DFT results

TiNbSiGe (Pmm2, No. 25), +2% biaxial strain in the (001) plane, other dimensions held | DFT-PBEsol | calculated band gap: 0.00 eV
CrSBr (Pmmn, No. 59), at 6 GPa | DFT-PBEsol | net moment: 1.00 μB/atom; vs experimental value: CrSBr (orthorhombic layered van der Waals, Pmmn) at ambient pressure: saturation moment per atom = 0.9167 μB (single crystal, in a saturating field, magnetization)
ordered FeGa$_{0.5}$Al$_{0.5}$ (P4/mmm, No. 123) | MACE-MPA-0 (machine-learned potential) | energy of formation: -0.19 eV/atom
BN (Fmm2, No. 42), +2.4% uniaxial strain along [100] | DFT (LDA) | calculated band gap: 3.39 eV; vs experimental value: unstrained BN (hexagonal, P63/mmc): band gap = 6.4 eV (approximate)
hexagonal BaH$_{2}$ | DFT-PBEsol | volume: 16.2 Å³/atom; vs experimental value: BaH2 (Pnma): volume = 18.54 Å³/atom (diffraction)
ordered Zr$_{0.25}$Ti$_{0.75}$O$_{2}$ (C222, No. 21), +1% uniaxial strain along [010] | r2SCAN+rVV10 | mean electron mass: 0.71 m_e
cotunnite HfO2 (Pnma), +2% biaxial strain in the (010) plane, other dimensions held | DFT-PBE | energy relative to the unstrained cell: 13.16 meV/atom | mean in-plane stress, positive in tension: 10.32 GPa
palladium antimonide PdSb (P6$_{3}$/mmc, No. 194), started as wurtzite | DFT-PBE | volume: 25.3 Å³/atom
titanium iridium nickel silicide Ti$_{2}$IrNiSi$_{2}$ (P2$_{1}$/m, No. 11) | DFT-PBE | shortest distance from Si to its first shell of neighbours: 2.305 Å | longest distance from Si to its first shell of neighbours: 2.691 Å
ordered GaSe$_{0.25}$S$_{0.75}$ (P3m1, No. 156) | PET-OMat-S+D3(BJ) (machine-learned potential) | volume: 22.2 Å³/atom
SnSi3 (P3m1), on the lattice of GeSi3 | MACE-MPA-0 (machine-learned potential) | elastic constant C44: 24.07 GPa
W$_{2}$MoTe$_{2}$SSe$_{3}$, sheet, +1.5% biaxial strain in its plane | DFT-PBE | mean distance to the nearest neighbour: 2.554 Å | height between the outermost atoms: 3.854 Å | shortest distance from Se to its first shell of neighbours: 2.548 Å | longest distance from Se to its first shell of neighbours: 2.571 Å
ordered K$_{0.5}$Na$_{0.5}$HS (Pm, No. 6), -1% biaxial strain in the (001) plane | DFT-PBE | lattice constant b: 4.900 Å | lattice constant c: 6.361 Å | density: 1.658 g/cm³ | mean distance to the nearest neighbour: 1.860 Å | shortest distance from H to its first shell of neighbours: 1.355 Å | longest distance from H to its first shell of neighbours: 1.356 Å
iron telluride FeTe, sheet | DFT-PBE | largest spin moment on one atom: 1.915 μB
titanium ruthenium oxide TiRuO$_{3}$ (R3c, No. 161), at 7.5 GPa | PW91 | calculated band gap: 0.42 eV
GaAlPN (Pmm2, No. 25) | DFT (LDA) | volume: 14.9 Å³/atom
ZrGeSi (C2/c, No. 15), -1.2% uniaxial strain along [001] | PET-OMat-S (machine-learned potential) | volume: 17.5 Å³/atom
tungsten telluride WTe$_{2}$, sheet | DFT-r2SCAN | ionization energy: 4.87 eV
ordered In$_{0.5}$Ga$_{0.25}$Al$_{0.25}$Sb (Fmm2, No. 42), -0.75% biaxial strain in the (001) plane | DFT-PBE | longest distance from Al to its first shell of neighbours: 2.719 Å | strain normal to the (001) plane: 0.828 %
Hf3TaS6Se2, sheet, +3% biaxial strain in its plane | PBE+rVV10L | density of states within about 0.2 eV of the Fermi level: 0.344 states/eV per atom
ordered AuAl$_{0.5}$Ga$_{0.5}$SeTe, sheet | DFT-PBEsol | mean electron mass: 0.33 m_e
ordered PbS$_{0.25}$Se$_{0.25}$Te$_{0.5}$ (R3m, No. 160), +3% biaxial strain in the (0001) plane, other dimensions held | DFT-HSE06 | calculated smallest direct gap: 0.932 eV
ordered Sn$_{0.5}$Ge$_{0.5}$Se (R$\bar{3}$m, No. 166), +3.6% uniaxial strain along [11-20] | DFT-PBEsol | lowest optical phonon at the zone centre (negative if imaginary): -75.59 cm⁻¹
strontium lead tin oxide SrPbSn$_{2}$O$_{6}$ (P4/mmm, No. 123) | DFT-r2SCAN | volume: 13.5 Å³/atom